First-principles data

Within PET-OMat-S+D3(BJ) (machine-learned potential), cubic potassium hexabromostannate(IV) is found to have a volume per atom of 33 Å^3/atom.
HfZrO4 [Cmmm] (+3% biaxial strain in the (001) plane) was studied in PET-OMat-S (machine-learned potential), where its volume per atom equals 13 Å^3/atom.
rhombohedral ordered Na₀.₅Li₀.₅AsF₆ [#166] (P = 1.5 GPa) was studied in PET-MAD-S 1.6 (machine-learned potential), where its volume per atom equals 14 Å^3/atom.
orthorhombic ordered Si₀.₅Ge₀.₅ [#51] (biaxially strained by -1% in the (010) plane) was studied in GFN1-xTB (tight binding), where its volume per atom equals 23 Å^3/atom.
CdCl2-type NiCl2 [R-3m] (+2% biaxial strain in the (0001) plane) was studied in r²SCAN+rVV10, where its volume per atom equals 20 Å^3/atom. Measurements on unstrained NiCl2 (R-3m) find a volume of 20.31 Å³/atom (diffraction).
Within MACE-MPA-0 (machine-learned potential), rhombohedral Fe3 Pd2 [#166] is found to have a volume per atom of 14 Å^3/atom.
orthorhombic Ca3 Sn2 Y3 [#47] was studied in DFT-PBEsol, where its volume per atom equals 28 Å^3/atom.
rhombohedral C2 N3 V5 [#166] (P = 8 GPa) was studied in DFT-PBEsol, where its volume per atom equals 8 Å^3/atom.
rhombohedral Bi1 Sb1 Se3 [#160] (P = 4 GPa) was studied in DFT (r2SCAN), where its volume per atom equals 25 Å^3/atom.
Within DFT-PBEsol, GaAl [R-3m] is found to have a volume per atom of 17 Å^3/atom.
Within DFT-PBE, Li2AuGa [F-43m] is found to have a volume per atom of 15 Å^3/atom. Experiment gives it a volume of 14.81 Å³/atom (diffraction).
Within r²SCAN+rVV10, tetragonal Pb3 S2 Te1 [#139] (uniaxial strain ε = -1% along [001]) is found to have a volume per atom of 29 Å^3/atom.
Within vdW-DF-C09, trigonal ordered AlSe₀.₇₅S₀.₂₅ [#156] is found to have a volume per atom of 24 Å^3/atom.
monoclinic In1 N4 Sb1 Sr2 [#12] (biaxially strained by +0.75% in the (001) plane) was studied in PET-OMat-S (machine-learned potential), where its volume per atom equals 15 Å^3/atom.
Within DFT-PBE, tetragonal Co1 Hf2 Pt3 Si4 [#115] is found to have a volume per atom of 15 Å^3/atom.
rhombohedral Ge4 Mn3 Mo1 [#146] was studied in DFT-PBEsol, where its volume per atom equals 14 Å^3/atom.